DFT results

Compound & Space group & System & Theory & Remark & Result & experiment \\
\hline
GeBi₂Te₄ & - & 2D form & DFT (r2SCAN) & doubtful & ionization potential 4.78 eV & - \\
hexagonal MoWSe₄ & P6̄m2 & +1.5% biaxial strain parallel to (0001), zero out-of-plane strain & GFN1-xTB (tight binding) & - & lowest optical phonon at the zone centre (negative if imaginary) 17.75 cm⁻¹ & - \\
trigonal Mg₃SSeTe & P3m1 & - & PET-OMat-S (machine-learned potential) & - & energy of formation -1.14 eV per atom & - \\
Li2TiF6 & P42/mnm & - & DFT (PBE) & without LO-TO splitting & top optical phonon 674 cm⁻¹ & - \\
monoclinic rubidium tungstate (Rb₂WO₄) & C2/m & (001) plane strained biaxially by +0.75% & DFT (PBEsol) & - & lattice constant a 12.86 Å; lattice constant b 6.296 Å; lattice constant c 7.818 Å; density 4.898 g/cm³; mean distance to the nearest neighbour 2.076 Å; shortest distance from O to its first shell of neighbours 1.782 Å & Rb2WO4 (C2/m): a = 12.841, b = 6.285, c = 7.854 Å (powder, diffraction cell quoted from ICSD 24905, on the paper's own axes) \\
TiTaMo4 & Amm2 & - & DFT (r2SCAN) & doubtful: it includes the strain energy of another functional's geometry & energy of formation -0.12 eV per atom & - \\
trigonal Al₃Ga₃N₅P & P3m1 & - & DFT (PBE) & - & volume 12.5 Å³ per atom & - \\
tetragonal tungsten triselenide (WSe₃) & P4/ncc & - & DFT (PBE) & without LO-TO splitting & top optical phonon 341 cm⁻¹ & - \\
low kalsilite (AlKSiO₄) & - & (0001) plane strained biaxially by -2% & DFT (PBE) & - & energy relative to the unstrained cell 4.173 meV/atom; mean in-plane stress, positive in tension -2.373 GPa & - \\
SnPbSe2 & R-3m & -3.6% biaxial strain in the (10-10) plane & DFT (PBEsol) & - & lowest optical phonon at the zone centre (negative if imaginary) 42.60 cm⁻¹ & - \\
ScGaAlN3 & P3m1 & - & PET-MAD-S 1.6 (machine-learned potential) & - & volume 9.6 Å³ per atom & - \\
rhombohedral IGZO (InGaZnO₄) & R3m & ε = -1.5% along [0001], all other strain components zero & DFT (PBEsol) & - & mean electron mass 0.20 electron masses & unstrained InGaZnO4 (R-3m): electron mass = 0.2 m_e (Seebeck coefficient against carrier density) \\
cubic indium phosphide & F4̄3m & uniaxial strain ε = -2% along [110] & GFN1-xTB (tight binding) & - & lowest optical phonon at the zone centre (negative if imaginary) 334.6 cm⁻¹ & - \\
rhombohedral GaInO₃ & R3̄ & - & HSE06+D3(BJ) & - & computed smallest direct gap 3.606 eV & GaInO3 (β-Ga2O3 type, C2/m): band gap = 3.3 eV (approximate) \\
tetragonal zirconium titanate (ZrTiO₄) & I4̄m2 & - & GW (G0W0@PBE) & - & computed smallest direct gap 4.059 eV & ZrTiO4 (alloy, Pbcn): band gap = 3.65 eV (diffuse reflectance at room temperature) \\
InWN2 & P63/mmc & - & DFT-LDA & doubtful & density of states within about 0.4 eV of the Fermi level 0.423 states/eV per atom & - \\